* V2Se3S, sheet: DFT-LDA (remark: doubtful) energy of formation -0.79 eV/atom
* GaAlN2 (#123), lattice parameters set to ScAlN2 values: DFT (PBEsol) lowest optical phonon at the zone centre (negative if imaginary) 162.2 cm⁻¹
* Al2B2N3Sb (#38): MACE-MPA-0 (machine-learned potential) (remark: doubtful: it relaxed to a cell whose proportions differ from the given one's by over 8%) energy of formation -0.39 eV/atom
* zirconia (#137): DFT (PBEsol) (remark: doubtful) computed smallest direct gap 4.095 eV; vs experiment: ZrO2 (tetragonal, P42/nmc): smallest direct gap = 5.87 eV (film, nanostructure, 5 nm layers in Al2O3 nanolaminate, Al2O3 absorption subtracted, optical transmission and reflection)
* MgSnO2 (#11), uniaxial strain ∥ [010]: +1%, transverse dimensions constant: LAK hole mass (harmonic mean over directions) 1.495 m_e
* AlB3N4 (#44), pressure: 0.5 GPa: GFN1-xTB (tight binding) (remark: doubtful) hole mass (harmonic mean over directions) 1.341 m_e
* Ta2W2CN3 (Cm): LAK (remark: doubtful: it includes the strain energy of another functional's geometry) energy of formation -0.28 eV/atom
* Sn3SiO8 (#148): DFT (PBE) lowest optical phonon at the zone centre (negative if imaginary) 90.39 cm⁻¹
* Rb3CsCl3I (#221): DFT (PBE) mean electron mass 0.41 m_e
* ZnSiPAs (#160), under biaxial strain of -3% in the (0001) plane: DFT (PBE) lattice constant a 3.786 Å, lattice constant c 19.42 Å, density 4.119 g/cm³, mean distance to the nearest neighbour 2.330 Å, shortest distance from As to its first shell of neighbours 2.301 Å, longest distance from As to its first shell of neighbours 2.353 Å
* quartz-type boron phosphate (#152): DFT-LDA static permittivity 5.7
* spinel mercury chromium sulfide, under uniaxial strain of -3% in the [001] direction: PET-OMat-S (machine-learned potential) volume 19.6 Å³/atom
* CuZn5O6 (#8): r2SCAN meta-GGA (remark: doubtful) density of states within about 0.4 eV of the Fermi level 0.176 states/eV per atom, spin polarisation near the Fermi level -91.31 %
* Al4As3Sb (#25): DFT-LDA bulk modulus 69 GPa
* MgFeCr4O8 (#44), uniaxial strain ∥ [100]: +1.5%, transverse dimensions constant: DFT (PBEsol) (remark: doubtful) density of states within about 0.4 eV of the Fermi level 0.234 states/eV per atom, spin polarisation near the Fermi level -97.39 %
* 6H-zinc sulfide, initial space group P63mc, form 2: Stillinger-Weber (force field) shear modulus (Hill average) 22.19 GPa, Young's modulus (Hill average) 60.91 GPa, elastic constant C11 110.8 GPa, elastic constant C12 65.06 GPa, elastic constant C13 63.16 GPa, elastic constant C33 111.5 GPa; vs experiment: ZnS (cubic, F-43m): shear modulus = 31.5 GPa; ZnS (zincblende, F-43m): Young's modulus = 75 GPa
* R-niobium pentoxide (#12), under uniaxial strain of +1% in the [010] direction: DFT (PBEsol) lattice constant a 12.80 Å, lattice constant b 3.861 Å, lattice constant c 3.955 Å, density 4.516 g/cm³, mean distance to the nearest neighbour 1.864 Å, shortest distance from Nb to its first shell of neighbours 1.786 Å; vs experiment: unstrained Nb2O5 (phase not stated): density = 4.568 g/cm³ (single crystal, specific gravity, crystals from hydrosulphate fusion)
* BaSnCl4 (#166): GLLB-SC (remark: doubtful) hole mass (harmonic mean over directions) 2.910 m_e
* In2SnO5 (#62): r2SCAN meta-GGA hole mass (harmonic mean over directions) 1.558 m_e
* TaSSe (#187): DFT (PBE) (remark: doubtful: it includes the strain energy of another functional's geometry) energy relative to the P63mc order 5.244 meV/atom
* chromium nitride (#187), under biaxial strain of +2.4% in the (11-20) plane, other dimensions fixed: DFT (PBE) mean distance to the nearest neighbour 2.047 Å, shortest distance from Cr to its first shell of neighbours 2.047 Å, longest distance from Cr to its first shell of neighbours 2.069 Å
* La2ZnSiO6 (P4/mmm): SevenNet-l3i5 (machine-learned potential) (remark: without LO-TO splitting) top optical phonon 870 cm-1
* B20 cobalt monosilicide: DFT (PBEsol) (remark: without LO-TO splitting) top optical phonon 440 cm-1; vs experiment: highest zone-centre phonon = 420 cm⁻¹ (single crystal, infrared reflectivity)
* lanthanum lutetium oxide (#156): MS2 (remark: doubtful: it includes the strain energy of another functional's geometry) energy of formation -3.43 eV/atom